Computed values

compound & symmetry & system & method & remark & result & experimental value \\
\hline
(100)-oriented GaMnNi2 surface & I4/mmm, #139 & 5.7-Å-thick slab & GGA-PBE & - & work function 4.39 eV & - \\
(11-20)-oriented AlGaO3 surface & R-3, #148 & 7.4-Å-thick slab & HSE06@PBE & - & computed direct gap E_g,dir 3.897 eV & AlGaO3 (alloy, R-3c): band gap = 6.45 eV (film, XPS energy-loss onset) \\
PtNiGeSi & Pmn21 & (010) surface, 10.8 Å film & GGA-PBEsol & - & mean distance to the closest neighbouring atom 2.370 angstrom; z_max − z_min of the slab's atomic positions 9.968 angstrom; minimum interatomic distance 2.338 angstrom & - \\
ordered Cs0.75Rb0.25AsO2 & Pm, #6 & - & SCAN & doubtful: it includes the strain energy of another functional's geometry & E_f -1.69 eV/atom & - \\
(111)-oriented Cu3Au-type Ir3Zr surface & - & 11.5-Å-thick slab & PET-OMat-S (machine-learned potential) & - & E_surf 2.13 J/m2 & - \\
4H-CdI2 & P6_3mc, #186 & free-standing 2D crystal, 3-layer & r2SCAN+D3(BJ) & - & ionization energy 6.61 eV & - \\
(10-10)-oriented InN surface & - & 6.1-Å-thick slab & PBE+D3 & - & computed band gap 0.78 eV & bulk InN (P63mc): band gap = 0.7 eV (300 K, direct) \\
Pt2S2Se3SnTe & - & free-standing 2D crystal & MACE-MPA-0+D3(BJ) (machine-learned potential) & - & E_mix (reference: SnPt2S2Se4 and SnPt2S2Te4 sheets of the same type) 4.746 meV/atom & - \\
rhombohedral BiI3 & - & free-standing 2D crystal, 2-layer & LDA & - & CBM depth below vacuum 4.28 eV & - \\
ReS2Se2W & P-6m2, #187 & - & GGA-PBE & - & near-Fermi-level density of states (DOS, window half-width ≈ 0.4 eV) 0.372 states/eV per atom & - \\
RuRhAl2 & P4/mmm & - & r²SCAN & doubtful: it includes the strain energy of another functional's geometry & E_f -0.98 eV/atom & - \\
BeSe5Zn4 & I-4m2, #119 & - & GGA-PBE & - & m_e* 0.12 m0 & - \\
Li3YBi2 & P-3m1 & (10-10) surface, 8.1 Å film & GGA-PBE & - & CBM depth below vacuum 3.30 eV & - \\
TaVO5 & Pnma & Sn substituting for Ta, 1 in 4 & SCAN & - & largest on-site spin moment 0.235 μB & - \\
HfO4Si & Cmmm, #65 & Vac_Si (q = 0) center, 24-site supercell, all Δμ = 0 relative to the elemental phases & MACE-MPA-0 (machine-learned potential) & - & formation energy 11.92 eV & - \\
Al5In2P7 & Cm, #8 & - & GGA-PBE & - & a-axis length 6.894 angstrom; lattice parameter b 3.980 angstrom; unit-cell edge length c 22.91 angstrom & - \\